Calculated properties

crystal & space group & observed & functional & remark & highest zone-center phonon frequency [cm-1] \\
\hline
Mg$_6$SbPN$_2$ & P4/mmm, No. 123 & - & DFT (r2SCAN) & without LO-TO splitting & 582 \\
RbTlSb$_2$Te$_4$ & R$\bar{3}$m, No. 166 & - & r2SCAN+rVV10 & without LO-TO splitting & 162 \\
tetradymite-type Bi$_2$Te$_2$Se & - & highest zone-centre phonon 155 cm⁻¹ (at 10 K, by Raman scattering, on a single crystal) & r2SCAN+rVV10 & without LO-TO splitting & 155 \\
Cs$_2$SrP$_2$O$_7$ & C2/c, No. 15 & - & DFT (r2SCAN) & without LO-TO splitting & 1120 \\
Ti$_3$O$_4$(OH)$_4$ & C2, No. 5 & - & DFT (r2SCAN) & without LO-TO splitting & 3565 \\
CoAl3O6 & R3 & - & DFT (r2SCAN) & without LO-TO splitting & 748 \\
Ac$_2$MgTiO$_6$ & P2$_1$/m, No. 11 & - & DFT (r2SCAN) & without LO-TO splitting & 736 \\
cubic K2SiF6 & Fm-3m & highest zone-centre phonon 722 cm⁻¹ (cubic, powder, infrared and INS) & r2SCAN+rVV10 & without LO-TO splitting & 734 \\
Rb$_3$UTaO$_7$ & Cmcm, No. 63 & - & DFT (r2SCAN) & without LO-TO splitting & 849 \\
Rb$_2$PbF$_4$ & Pnma, No. 62 & - & DFT (r2SCAN) & without LO-TO splitting & 462 \\
ScOBr & Pmmn & - & r2SCAN+D4 & without LO-TO splitting & 581 \\
AlNbV$_2$O$_9$ & C2/m, No. 12 & - & DFT (r2SCAN) & without LO-TO splitting & 1040 \\
NaBeF$_3$ & P$\bar{1}$, No. 2 & - & r2SCAN+rVV10 & without LO-TO splitting & 969 \\
LiBeP & P4/nmm, No. 129 & - & hybrid DFT (HSE06) & without LO-TO splitting & 643 \\
Pb2BiNbO6 & R3 & - & hybrid DFT (HSE06) & without LO-TO splitting & 784 \\
ScTaO$_4$ & I4$_1$md, No. 109 & - & DFT-PBEsol & without LO-TO splitting & 831 \\